Simulation summary

When ReO3 (Pm-3m) is measured, the volume is 13.02 Å³/atom (diffraction). Within MS1, ReO3 (P4/mmm) is found to have a volume of 13.4 Å³ per atom. Within PET-OMAD-S (machine-learned potential), Cs2P2Pt (Cmcm, #63) is found to have a volume of 30.8 Å³ per atom.